First-principles data

With DFT-HSE06, we obtain for monoclinic IrLi2Na2O4 (space group C2/m, No. 12) a theoretical largest eigenvalue gap in the neighborhood of the Fermi level of 1.897 eV and a max. atomic spin moment m_s of 0.650 Bohr magnetons. Calculations on potassium replacing barium (KBa) (site 2 of 4) in trigonal Al13Ba7 (space group P-3m1, No. 164) (1 in 14) with DFT-PBEsol yield a substitution energy E_sub of 1.27 eV. With DFT-r2SCAN, we obtain for tetragonal Mg5PtRh4 (space group P4/mmm, No. 123) a DOS within ~0.4 eV of E_F of 0.498 states/eV per atom. Calculations on a neutral vacancy on the antimony sublattice (VSb) (site 2 of 2) in monoclinic ordered In0.2Al0.8As0.6Sb0.4 (space group Cm, No. 8) (30-atom cell) with DFT-HSE06 yield a theoretical gap between the highest occupied and lowest unoccupied levels of 0.000 eV. With DFT-r2SCAN, we obtain for the (010) surface of Cd2SnO4 (space group Pbam) (9.9 Å film) a CBM depth below vacuum of 4.88 eV. Calculations on the tetragonal Al2BaTe4(100) surface (space group P4/nbm, No. 125) (12.7 Å film) with BEEF-vdW (remark: doubtful: it includes the strain energy of another functional's geometry) yield a surface energy σ of 0.24 J/m². Measurements on PdPS (Pbcn) find a band gap of 1.45 eV. With TASK, we obtain for PdPS (space group Pbcn) a theoretical largest eigenvalue gap in the neighborhood of the Fermi level of 1.238 eV and a theoretical gap between the highest occupied and lowest unoccupied levels of 1.238 eV. With DFT-HSE06, we obtain for the rhombohedral ordered GeS0.2Se0.6Te0.2(11-20) surface (space group R3m, No. 160) (4.0 Å film) a theoretical VBM–CBM gap of 1.54 eV. With MACE-MPA-0 (machine-learned potential), we obtain for KPtO6I (space group P312) a volume of 16.2 Å³/atom. Calculations on a neutral antimony antisite on the phosphorus site (SbP) (site 2 of 7) in rhombohedral ordered InP0.875Sb0.125 (space group R3m, No. 160) (48-atom cell) with PBEsol+D3 yield a theoretical gap between the highest occupied and lowest unoccupied levels of 0.000 eV. With PET-OMAD-S (machine-learned potential), we obtain for a neutral Mo vacancy in BaMo6Te8 (space group R-3) (30-atom cell, from the pure elements) an E_f of 1.96 eV. Calculations on Sr5Ga2 (space group C2/c) with DFT-r2SCAN yield a formation energy from the elements of -0.28 eV atom⁻¹. With r2SCAN+rVV10+SOC, we obtain for orthorhombic Hg2MgS3 (space group Cmc21, No. 36) (remark: doubtful: it includes the strain energy of another functional's geometry) a formation energy from the elements of -0.74 eV atom⁻¹. With SevenNet-l3i5 (machine-learned potential), we obtain for MnCo4Pd (space group P2/m) a Hill-averaged shear modulus G_H of 61.00 GPa, a VRH Young's modulus of 156.8 GPa, a ν (Hill average) of 0.286, a speed of sound (longitudinal, polycrystalline) of 4.730 km/s, a shear sound speed (polycrystalline) of 2.591 km/s and a θ_D from the mean sound velocity of 374.7 K. With PET-OMAD-S (machine-learned potential), we obtain for the orthorhombic ordered Mg0.4Cd0.6S(010) surface (space group Imm2, No. 44) (10.2 Å film) a surface energy σ of 0.58 J/m². Calculations on tetragonal GaSiZr4 (space group P4/mcc, No. 124) with SevenNet-0 (machine-learned potential) yield a volume of 20.1 Å³/atom. Calculations on Ni substituting for Cd in wurtzite CdS (space group P63mc) (1 in 18) with r2SCAN+rVV10 yield a net μ_spin per cell of 2 Bohr magnetons and a max. atomic spin moment m_s of 1.416 Bohr magnetons. With DFT-HSE06, we obtain for the monoclinic N6TiY5(010) surface (space group C2/m, No. 12) (15.1 Å film) a theoretical VBM–CBM gap of 0.00 eV. With DFT-HSE06, we obtain for a neutral H interstitial in HfAuAg (space group I4mm) (27-atom cell) a DOS within ~0.4 eV of E_F of 0.305 states/eV per atom. Calculations on cubic Ba4Bi3O12Sc (space group Im-3m, No. 229) with DFT-r2SCAN yield a DOS within ~0.4 eV of E_F of 0.148 states/eV per atom. With DFT-HSE06, we obtain for I substituting for Te (site 3 of 3) in ZrMoSeTe3 (space group P3m1) (1 in 12) a DOS within ~0.4 eV of E_F of 0.277 states/eV per atom. Calculations on the (110) surface of Bi2OSF2 (space group Pmc21) (6.9 Å film) with DFT-HSE06 yield an IP of 7.03 eV. Calculations on a nanosheet of monoclinic Mo2S10Ta2W (space group Cm, No. 8) (1 layer) with rVV10 yield a cleavage energy E_cl of 0.49 J/m². Calculations on tetragonal AuCo2Hf2 (space group P4/mbm, No. 127) with HSE03 yield a theoretical VBM–CBM gap of 0.00 eV. With r2SCAN+SOC, we obtain for lutetium replacing scandium (LuSc) in tetragonal Ir2LaScTi (space group I-4m2, No. 119) (1 in 5) a substitution energy E_sub of 0.38 eV. Calculations on MoPtNi6 (space group Fmmm) with HISS yield a theoretical VBM–CBM gap of 0.00 eV. With rev-vdW-DF2, we obtain for MnPt4Fe2Co3 (space group P2/m) a total magnetic moment per atom of 1.54 μB per atom. With DFT-HSE06, we obtain for a (100)-oriented film of NiPt2W (about 10 Å thick ({110} on the underlying tetragonal axes), with Mn for the outermost Ni) a theoretical VBM–CBM gap of 0.00 eV. Calculations on a neutral vacancy on the copper sublattice (VCu) in hexagonal AlCu2Hf (space group P63/mmc, No. 194) (32-atom cell, from the pure elements) with PET-OMAD-S (machine-learned potential) yield an E_f of 1.43 eV. Calculations on a neutral C interstitial in YbRhIn5 (space group P4/mmm) (28-atom cell, from the pure elements) with MACE-MPA-0 (machine-learned potential) yield an E_f of 2.44 eV. Calculations on titanium replacing molybdenum (TiMo) in tetragonal CoMoNi2Si5 (space group I-4m2, No. 119) (1 in 5) with rev-vdW-DF2 (remark: doubtful: it includes the strain energy of another functional's geometry) yield a substitution energy E_sub of -1.83 eV. Calculations on CaZn3RuO6 (space group R-3c) with SevenNet-l3i5 (machine-learned potential) yield a highest zone-center phonon frequency of the computed cell of 641.0 cm^-1.